{"compound": "SrPbLaF₇", "space_group": "Cm, #8", "method": "DFT-PBEsol", "atomic volume [Å^3/atom]": 14.8}
{"compound": "HgSc2O4", "space_group": "Fd-3m", "method": "DFT (r2SCAN)", "conduction-band effective mass [mₑ]": 0.30}
{"compound": "CsAuCl₃", "space_group": "I4/mcm, #140", "lab value": "CsAuCl3 (Fm-3m): volume = 28.61 Å³/atom (diffraction)", "method": "rev-vdW-DF2", "atomic volume [Å^3/atom]": 29.2}
{"compound": "RhSn", "space_group": "P2₁/c, #14", "lab value": "RhSn (P213): volume = 16.92 Å³/atom (diffraction)", "method": "DFT (r2SCAN)", "atomic volume [Å^3/atom]": 17.2}
{"compound": "SrSc₃P₃", "space_group": "Pmma, #51", "method": "DFT (r2SCAN)", "formation energy from the elements [eV/atom]": -1.40}
{"compound": "HfTaNb4", "space_group": "P2/m", "method": "PBEsol with the coupling to phonons", "γ [mJ/(mol K²)]": 40.44}
{"compound": "Na₂LiBP₂", "space_group": "P2₁/c, #14", "method": "r²SCAN+rVV10", "pressure coefficient of the mean refractive index [10⁻³ per GPa]": 24.90, "maximum stress-optic coefficient [per TPa]": 53.07, "largest longitudinal-mode acousto-optic figure of merit [10⁻¹⁵ s³/kg]": 42.54, "Brillouin figure (n⁷p²/ρv)_max [10⁻⁹ m² s/kg]": 2789}
{"compound": "FeZn2H6", "space_group": "Fm-3m", "method": "DFT (r2SCAN)", "atomic volume [Å^3/atom]": 6.7}
{"compound": "RbNa₃Mg₄F₁₂", "space_group": "Cmcm, #63", "method": "PBEsol, of the electrons alone, at long wavelengths", "refractive index": 1.433, "optical anisotropy Δn": 0.001}
{"compound": "BaRh₂P₂", "space_group": "I4/mmm, #139", "method": "DFT (r2SCAN)", "net magnetization [Bohr magnetons per atom]": 0.00}
{"compound": "Ti₂Ir", "space_group": "I4/mmm, #139", "method": "isotropic Eliashberg theory in PBEsol", "isotropic Eliashberg T_c [K]": 0.0}
{"compound": "RbSn2BrF4", "space_group": "Fmm2", "method": "r²SCAN+rVV10", "theoretical minimum direct energy gap [eV]": 3.67}
{"compound": "Na2LiF3", "space_group": "C2/c", "method": "DFT-PBEsol", "formation energy from the elements [eV/atom]": -2.75}
{"compound": "Rb₂Ni₃S₄", "space_group": "Fmmm, #69", "method": "r²SCAN+rVV10 with independent particles and HSE06's gap, where absorption reaches 1 per μm", "remark": "by direct transitions alone, 0.39 eV above the indirect gap", "threshold energy hν for an absorption coefficient of 1 per micron [eV]": 2.64}
{"compound": "SrGeO3", "space_group": "P63/mmc", "method": "DFT (r2SCAN)", "remark": "without LO-TO splitting", "highest phonon wavenumber at q = 0 (without LO–TO splitting) [cm^-1]": 826}
{"compound": "MgReC₂", "space_group": "R-3m, #166", "method": "DFT (r2SCAN)", "theoretical band gap [eV]": 0.00}